full-Heusler MnCo₂Al, (001) in-plane biaxial strain of -0.8%
functional: r²SCAN+SOC
DOS near EF (about ±0.2 eV): 0.550 states/eV per atom
highest spin magnetic moment among all atomic sites: 2.930 μ_B
maximum absolute site-resolved orbital moment m_orb: 0.012 μ_B

lithium mercury nitride Li₄HgN₂ [R3̄m]
functional: PET-OMAD-S (machine-learned potential)
remark: without LO-TO splitting
highest Γ-point phonon frequency: 637 1/cm

yttrium scandium indium nitride YSc₂InN₄ [Cmmm]
functional: TASK
electron effective mass: 0.38 m0

magnesium copper aluminum selenide Mg₂CuAlSe₄ [I4̄2m]
functional: PET-OMAD-S (machine-learned potential)
formation energy per atom: -0.89 eV per atom

Ag2Cu2TiS4 [I-42m]
functional: HISS
incompressibility: 57 GPa

CuPt-ordered Ga₀.₅Al₀.₅As [R3m], (0001) in-plane biaxial strain of -0.75%
functional: PBEsol on HSE06 bands with spin–orbit coupling
electron mobility averaged over all directions at 300 K: 2985 cm²/Vs
mean μe in the strained plane at 300 K: 3258 cm²/Vs
μe at 300 K (⊥ strained plane): 2438 cm²/Vs
μh (300 K, directional average): 360.0 cm²/Vs
average hole drift mobility in the plane of strain at 300 K: 464.1 cm²/Vs
hole mobility perpendicular to the strained plane at 300 K: 151.8 cm²/Vs

rubidium sodium indium silicide RbNaIn₂Si₂ [P4mm], fixed KNaIn₂Si₂ cell
functional: HSEsol
calculated electronic band gap: 0.00 eV

Ru₂CuNi intermetallic [P4mm], fixed Ru₂PtNi cell
functional: DFT (r2SCAN)
phonon resistivity ρph perpendicular to c at T = 300 K: 16.59 uOhm cm
phonon resistivity ρph parallel to c at T = 300 K: 24.48 uOhm cm
electron-phonon coupling strength λ: 0.513
electron MFP at 300 K: 4.042 nm

BaCaH₂O₂At₂ [Cm]
functional: PET-MAD-S 1.6+D3(BJ) (machine-learned potential)
remark: without LO-TO splitting
highest Γ-point phonon frequency: 3732 1/cm

half-Heusler lanthanum platinum bismuthide
functional: revTPSS
calculated electronic band gap: 0.00 eV

HfZrSnS6 [P312], on the lattice of HfZrSnSe6
functional: rVV10
remark: without LO-TO splitting
highest Γ-point phonon frequency: 288 1/cm

magnesium cadmium hafnium oxide Mg₃Cd₃HfO₈ [C2/m]
functional: hybrid DFT (HSE06)
remark: doubtful: it includes the strain energy of another functional's geometry
mixing enthalpy with respect to Fm3̄m Mg₆HfO₈ and Fm3̄m Cd₆HfO₈: 69.48 meV atom⁻¹

lutetium trifluoride [P3̄m1]
functional: DFT-PBEsol
energy difference ΔE with respect to the Pm3̄m phase: 8.12 meV atom⁻¹

scandium oxysulphide [P3̄m1]
functional: DFT (LDA)
cell volume per atom: 12.8 Å3/atom
measured: Sc2O2S (P63/mmc): volume 13.43 Å³/atom (diffraction)

vanadium rhodium germanide VRhGe [F4̄3m]
functional: DFT (LDA)
arithmetic mean of the Voigt and Reuss shear moduli: 63.73 GPa
VRH-averaged elastic modulus E: 172.7 GPa
C11: 258.6 GPa
C12: 167.9 GPa
C44: 80.05 GPa

ordered Hg₀.₅Zn₀.₅Te [P4̄m2], (001) in-plane biaxial strain of -1.5%
functional: Stillinger-Weber (force field)
cell volume per atom: 30.5 Å3/atom

Hf2TaN [Cmmm]
functional: HISS
cell volume per atom: 16.1 Å3/atom

bismuth aluminum sulfide BiAlS₃ [P2₁/m]
functional: DFT-PBEsol
formation energy per atom: -0.72 eV per atom

InGa3N2As2 [R3m]
functional: r²SCAN+SOC
cell volume per atom: 17.9 Å3/atom

WRh₅ intermetallic [P6̄2m]
functional: hybrid DFT (HSE06)
formation energy per atom: -0.23 eV per atom

Rb₂AuBi intermetallic [Cmcm]
functional: hybrid DFT (HSE06)
frequency of the lowest Γ-point optical mode (negative values denote imaginary frequencies): 26.66 1/cm

gold copper fluoride AuCuF₆ [R3̄]
functional: LAK
remark: doubtful: it includes the strain energy of another functional's geometry
formation energy per atom: -1.47 eV per atom

In₃As₂S [P3̄m1]
functional: DFT-PBEsol
frequency of the lowest Γ-point optical mode (negative values denote imaginary frequencies): 66.91 1/cm

PtCuAsS₂ [Cmc2₁]
functional: PET-MAD-S 1.6 (machine-learned potential)
formation energy per atom: -0.49 eV per atom

gold tin antimonide AuSnSb₂ [Cmmm], at 1 GPa
functional: DFT-PBEsol
cell volume per atom: 24.9 Å3/atom

CdHg3Se4 [P-43m]
functional: PBEsol+D3(BJ)
remark: doubtful: it includes the strain energy of another functional's geometry
mixing enthalpy with respect to F4̄3m CdSe and F4̄3m HgSe: 3.312 meV atom⁻¹

ZnIn2SnO6 [R3], +1.2% uniaxial strain along [0001]
functional: DFT-PBEsol
cell volume per atom: 12.1 Å3/atom

tantalum tungsten molybdenum carbide TaWMo₂C₄ [P2/m]
functional: DFT-PBEsol
remark: without LO-TO splitting
highest Γ-point phonon frequency: 708 1/cm

NiO₂F₂ [P1̄]
functional: rVV10
frequency of the lowest Γ-point optical mode (negative values denote imaginary frequencies): 147.1 1/cm

orthorhombic PtSi [Pnma], +2.25% shear strain between [010] and [100]
functional: DFT (r2SCAN)
DOS near EF (about ±0.2 eV): 0.228 states/eV per atom
ΔE vs. the undeformed cell: 1.275 meV atom⁻¹
shear stress: 1.195 GPa

Hf₂WNi intermetallic [P4/mmm], fixed Ti₂WNi cell
functional: DFT (r2SCAN)
average distance from each atom to its closest neighbor: 2.658 Å
average Hf-site bond length (14 nearest neighbors): 2.850 Å

Sr2CdO2Br2 [C2/m]
functional: DFT-PBEsol
incompressibility: 44 GPa